DFT results

- Ni6Lu3Si2 in Im-3m: PBE net spin moment 0.0 μB/atom
- beta-Sb2Te3, at a pressure of 2 GPa: PBE+D3(BJ) (remark: doubtful) DOS near EF (about ±0.2 eV) 0.099 states/eV per atom, relative enthalpy ΔH vs. the R-3m polymorph 38.07 meV per atom
- TiSi2O6 in C222, -1% biaxial strain in the (001) plane: PBE E_strained − E_unstrained 1.222 meV per atom, average of the two in-plane principal stresses (tension taken as positive) -1.087 GPa
- B2NP in Cm, -1.5% biaxial strain in the (001) plane: PBEsol calculated band gap 0.4 eV
- AuAg3Cl4 in P-43m: r2SCAN+D3(BJ) atomic volume 26 A^3/atom
- Ga2InP2Sb in P3m1: PBEsol DOS near EF (about ±0.2 eV) 0.157 states/eV per atom
- α2-GaTi3, (0001) plane strained biaxially by +1.5%: PBE atomic volume 17 A^3/atom [lab value: unstrained GaTi3 (P63/mmc): volume 16.54 Å³/atom (diffraction)]
- CaCu5-type LaNi5 in P6/mmm, -0.8% biaxial strain in the (0001) plane: PBE net spin moment 0.2 μB/atom
- WCrN2 in Pmm2, uniaxial strain ε = -1% along [010]: revPBE DOS near EF (about ±0.2 eV) 0.612 states/eV per atom, average electron speed at the Fermi level 3.404 10⁵ m/s
- Ga4TeSe3 in P-3m1, P-3m1 order with 17% unlike pairs: PET-OMAD-S+D3(BJ) (machine-learned potential) (remark: without LO-TO splitting) top zone-centre optical mode 302 cm^-1
- NiBeO2 in P3m1: PBE (remark: doubtful) spin polarisation in the vicinity of the Fermi level -94.06 %
- cubic BaSnO3 in Pm-3m, -1% uniaxial strain along [001]: PBEsol E_strained − E_unstrained 1.205 meV per atom, uniaxial stress (tension positive) -2.567 GPa
- Fe2SrP4O14 in P-1, ferromagnetically ordered: PBE atomic volume 13 A^3/atom [lab value: Fe2SrP4O14 (P-1): volume 12.15 Å³/atom (298 K, diffraction)]
- ordered ZnSe0.25Te0.75 in P-4m2: PBE+D3 atomic volume 27 A^3/atom
- Sc3InO6 in R-3: HSE06 calculated band gap 5.4 eV
- ordered CuS0.5Se0.5 in P3m1, (100) plane strained biaxially by -1%: PBEsol DOS near EF (about ±0.4 eV) 0.344 states/eV per atom, E_strained − E_unstrained 1.119 meV per atom, average of the two in-plane principal stresses (tension taken as positive) -0.944 GPa
- Sb3Se2S in P-3m1: SCAN (remark: doubtful) DOS near EF (about ±0.2 eV) 0.436 states/eV per atom
- Ba2TiRuO6 in Amm2: PBE atomic volume 13 A^3/atom
- HAlO2 in R3m: PBEsol volumetric mass density 3.209 g/cm3, average nearest-neighbour interatomic distance 1.361 Å, a 2.858 Å, c 13.16 Å, mean Al-site bond distance (CN = 6) 1.913 Å [lab value: HAlO2 (phase not stated): density 3.01 g/cm³]
- Hf2BiKO6 in Pmm2: HSE06@PBE calculated smallest direct gap 4.968 eV
- VHf2CN2 in Imm2, (010) plane strained biaxially by -1.5%: r2SCAN (remark: not the ground state; doubtful) DOS near EF (about ±0.2 eV) 0.478 states/eV per atom, E_strained − E_unstrained 9.730 meV per atom, average of the two in-plane principal stresses (tension taken as positive) -9.690 GPa
- filled skutterudite Fe4LaP12, (001) plane strained biaxially by +1.5%: LDA E_strained − E_unstrained 7.588 meV per atom, average of the two in-plane principal stresses (tension taken as positive) 5.777 GPa
- Cr5Se8 in P-3m1, at a pressure of 2 GPa: r2SCAN+rVV10 DOS near EF (about ±0.4 eV) 0.307 states/eV per atom, spin polarisation in the vicinity of the Fermi level 83.36 %, largest local spin magnetic moment μ_spin 3.142 Bohr magnetons
- WTaN2 in Cm, (001) plane strained biaxially by +1.6%: r2SCAN DOS near EF (about ±0.4 eV) 0.405 states/eV per atom, E_strained − E_unstrained 9.603 meV per atom, average of the two in-plane principal stresses (tension taken as positive) 7.798 GPa